Calculated properties

Al5Co4Mo in P4/mmm, -2.4% biaxial strain in the (001) plane
functional: PET-OMat-S (machine-learned potential)
volume: 12.1 Å³/atom

Zn6SSe2Te3 in Amm2
functional: PET-MAD-S 1.6+D3(BJ) (machine-learned potential)
volume: 24.5 Å³/atom

CO2 in Pbcn, at 8 GPa
functional: r2SCAN+D3(BJ)-ATM
volume: 10.4 Å³/atom
expt.: CO2 (Pa-3) at ambient pressure: volume = 14.82 Å³/atom (150 K, diffraction)

BrHgI in Cmc21, at 4 GPa
functional: HSE06+D3
volume: 29.2 Å³/atom

ScSe3 in Cmcm, +2.4% uniaxial strain along [010]
functional: r2SCAN+D3(BJ)
volume: 21.4 Å³/atom

SrTaH7 in P21/m, at 12 GPa
functional: PET-OMat-S (machine-learned potential)
volume: 8.2 Å³/atom

Ge2HfNi2Si2Zr3 in Cm, at 10 GPa
functional: r2SCAN
volume: 15.4 Å³/atom

Pt2GeSi in P4/nmm
functional: LDA
volume: 14.9 Å³/atom